Calculated properties

Task: estimate the r2SCAN result for Ni3VSeS3 (space group R3m).
Answer: elastic constant (C11) 79.5 GPa, elastic constant (C12) 27.9 GPa, elastic constant (C13) 41.4 GPa, elastic constant (C33) 78.2 GPa, elastic constant (C44) 33.7 GPa and elastic constant (C14) 9.8 GPa

Task: estimate the HSE06 result for orthorhombic Rb₃SbSe₄ (space group Pnma).
Answer: calculated band gap 2.4 eV

Q: What does r2SCAN give for GdTiSbO6 (space group P312)?
A: The electron density of states mass is 1.2 m_e, the effective density of conduction states at 300 K is 3.4e+19 per cm³, the distance to the next conduction band of its spin is 0.60 eV, the distance to the conduction bottom of the other spin is 0.00 eV, the hole mass is 4.0 m_e and the hole density of states mass is 7.8 m_e.

Q: What does r2SCAN give for tetragonal lanthanum palladium gallium antimonide (La₂Pd₄Ga₃Sb) (space group P-4m2)?
A: The electrons per atom (filled shells, La 5d) is 2.0, the band centre from the Fermi level (filled shells, La 5d) is -2.59 eV, the electrons per atom (filled shells, La 4f) is 0.2, the band centre from the Fermi level (filled shells, La 4f) is -1.90 eV, the electrons per atom (filled shells, Pd 4d) is 9.3 and the band centre from the Fermi level (filled shells, Pd 4d) is -3.50 eV.

Q: What does r2SCAN give for rhombohedral Y₈BSe₄S₃ (space group R-3m)?
A: The energy of formation is -2.0 eV per atom.

Q: What does r2SCAN give for monoclinic CsRb₂KV₂O₇ (space group C2/m)?
A: The electrons per atom (filled shells, V 3d) is 3.0, the band centre from the valence band top (filled shells, V 3d) is -2.58 eV, the electrons per atom (filled shells, O 2p) is 4.9 and the band centre from the valence band top (filled shells, O 2p) is -1.54 eV.

Q: What does r2SCAN give for orthorhombic copper gold selenide (CuAuSe₃) (space group Pnma)?
A: The elastic constant (C11) is 78.8 GPa, the elastic constant (C12) is 30.4 GPa, the elastic constant (C13) is 23.8 GPa, the elastic constant (C22) is 106 GPa, the elastic constant (C23) is 20.9 GPa and the elastic constant (C33) is 42.5 GPa.

In experiments on Ba2YInSe5 (Cmc21), the band gap is 2.31 eV (powder, diffuse reflectance).
Task: estimate the GW (G0W0@r2SCAN) result for orthorhombic barium yttrium indium selenide (Ba₂YInSe₅) (space group Cmc2₁).
Answer: calculated band gap 2.5 eV

Q: What does r2SCAN give for MgAu6Sb (space group P4/mmm)?
A: The electrons per atom (filled shells, Au 5d) is 9.8, the band centre from the Fermi level (filled shells, Au 5d) is -4.54 eV, the electrons per atom (filled shells, Sb 5s) is 1.9, the band centre from the Fermi level (filled shells, Sb 5s) is -9.30 eV, the electrons per atom (filled shells, Sb 5p) is 3.6 and the band centre from the Fermi level (filled shells, Sb 5p) is -3.79 eV.

Task: estimate the HSE06 result for Cs2PdH4 (space group P42/mnm).
Answer: calculated band gap 4.2 eV

Task: estimate the r2SCAN+rVV10 shifted to the HSE06 gap result for monoclinic rubidium dysprosium yttrium sulfide (Rb₂DyYS₄) (space group P2/m).
Answer: refractive index at 589 nm (perpendicular to the ab plane) 2.17, refractive index at 589 nm (along a) 2.28 and refractive index at 589 nm (along b) 2.28

Task: estimate the r2SCAN+rVV10 result for monoclinic potassium scandium uranium telluride (K₂Sc₂UTe₆) (space group C2/m).
Answer: field gradient Vzz (K) -1.05 ×10²¹ V/m², field gradient's asymmetry (K) 0.16, quadrupole coupling size (K) 1.53 MHz, highest NQR line (K) 0.769 MHz, field gradient Vzz (Sc) -0.35 ×10²¹ V/m² and field gradient's asymmetry (Sc) 0.03